Calculated properties

| Crystal | Symmetry | System | Theory | Remark | Result | observed |
|---|---|---|---|---|---|---|
| GaSb<sub>3</sub>Se<sub>4</sub>Te<sub>2</sub> | R3m | - | PBE+D3(BJ) | doubtful | electronic density of states near the Fermi level (within about 0.2 eV) 0.083 states/eV per atom | - |
| AgZn<sub>3</sub> | P-6m2 | +2.4% biaxial strain in the (0001) plane | DFT-PBE | - | lattice constant a 2.930 Å; unit-cell parameter c 8.649 Å; density ρ 7.851 g/cm³; average nearest-neighbour interatomic distance 2.728 Å; shortest Ag nearest-neighbour distance 2.780 Å; maximum first-shell Ag–neighbour separation r<sub>max</sub> 2.930 Å | - |
| BeHg<sub>3</sub>Zn<sub>2</sub>S<sub>6</sub> | Cm | - | HSE06@PBE | - | computed direct band gap 1.490 eV | - |
| MgZn<sub>3</sub>Cr<sub>8</sub>O<sub>16</sub> | Cm | - | DFT (r2SCAN) | - | maximum spin magnetic moment on a single atom 2.860 μ_B | - |
| Cd<sub>2</sub>I<sub>3</sub>Cl | R-3m | - | PBE+D3(BJ) | - | G<sub>H</sub> 8.35 GPa; E<sub>VRH</sub> 21.57 GPa; C<sub>11</sub> 43.15 GPa; C<sub>12</sub> 15.85 GPa; C<sub>13</sub> 7.80 GPa | - |
| rock-salt VC | Fm-3m | +1.6% biaxial strain in the (001) plane, other dimensions held | DFT-PBEsol | - | average nearest-neighbour interatomic distance 2.065 Å; shortest C nearest-neighbour distance 2.065 Å; maximum first-shell C–neighbour separation r<sub>max</sub> 2.098 Å | - |
| orthorhombic NaBF<sub>4</sub> | - | +2% biaxial strain in the (001) plane | HSE06@PBE | - | computed E<sub>g</sub> 10.0 eV | - |
| HfMoO<sub>5</sub> | Pm | +3% biaxial strain in the (001) plane, other dimensions held | PET-OMat-S+D3(BJ) (machine-learned potential) | - | strain energy 23.29 meV/atom; average of the two in-plane principal stresses (tension taken as positive) 8.460 GPa | - |
| Al<sub>2</sub>InGaTeSe<sub>3</sub> | - | 2D slab | PBE0@PBE | - | computed E<sub>g</sub> 3.2 eV | - |
| WMoN2 | P3m1 | +2.25% uniaxial strain along [0001] | DFT-PBEsol | - | ⟨ε<sub>⊥</sub>⟩ -0.874 % | - |
| cubic perovskite RbCoF<sub>3</sub> | - | - | RPBE | - | computed E<sub>g</sub> 0.0 eV | - |
| GeSi<sub>4</sub>C | Imm2 | - | DFT-PBEsol | - | enthalpy of formation 0.2 eV per atom | - |
| RePdAgIn | F-43m | on the lattice of MnPdAgIn | DFT-PBE | - | DOS at the Fermi level 0.495 states/eV per atom; ⟨v<sub>F</sub>⟩ 4.958 10⁵ m/s; spin polarization near the Fermi level 16.74 %; maximum spin magnetic moment on a single atom 1.860 μ_B | - |
| IrSe<sub>2</sub> | P-3m1 | +2.4% biaxial strain in the (0001) plane | rev-vdW-DF2 | - | average volume per atom 21 A^3/atom | unstrained IrSe2 (Pnma): volume 19.35 Å³/atom (diffraction) |
| AuCd3 | Pm-3m | -0.8% biaxial strain in the (001) plane | MACE-MPA-0 (machine-learned potential) | - | strain energy 0.579 meV/atom; average of the two in-plane principal stresses (tension taken as positive) -0.580 GPa | - |
| W3Ge2Si4 | Cm | at 8 GPa | DFT-PBE | - | average volume per atom 14 A^3/atom | - |
| W<sub>3</sub>MoO<sub>12</sub> | P4 | -0.75% biaxial strain in the (001) plane | MACE-MPA-0 (machine-learned potential) | - | strain energy 0.762 meV/atom; average of the two in-plane principal stresses (tension taken as positive) -1.182 GPa | - |
| Li<sub>2</sub>PbO<sub>2</sub> | C2/c | - | revPBE | doubtful | reciprocal of the direction-averaged inverse hole effective mass 1.565 m₀ | - |
| rock-salt NiO | - | at 5 GPa | DFT-PBE | doubtful | average volume per atom 9 A^3/atom | NiO (Fm-3m) at ambient pressure: volume 9.11 Å³/atom (diffraction) |
| GeSb<sub>2</sub>Se<sub>4</sub> | - | 2D slab | HSEsol | - | computed direct band gap 0.612 eV | - |
| K3NaAg8 | P3m1 | - | PET-OMat-S (machine-learned potential) | without LO-TO splitting | top zone-centre optical mode 152 1/cm | - |
| ZrTi3Si2Ge2 | Pm | at 8 GPa | DFT (r2SCAN) | - | lattice constant a 5.063 Å; cell length b 3.626 Å; unit-cell parameter c 7.123 Å; density ρ 5.909 g/cm³; average nearest-neighbour interatomic distance 2.507 Å; shortest Si nearest-neighbour distance 2.365 Å | - |
| AlB<sub>5</sub>N<sub>6</sub> | P-6m2 | - | PET-OMat-S (machine-learned potential) | doubtful: it includes the strain energy of another functional's geometry | enthalpy of formation -0.8 eV per atom | - |
| Na<sub>2</sub>LiSc<sub>3</sub>S<sub>6</sub> | P2/m | at 20 GPa | DFT-PBE | - | maximum first-shell Li–neighbour separation r<sub>max</sub> 2.408 Å; relative volume change -17.44 % | - |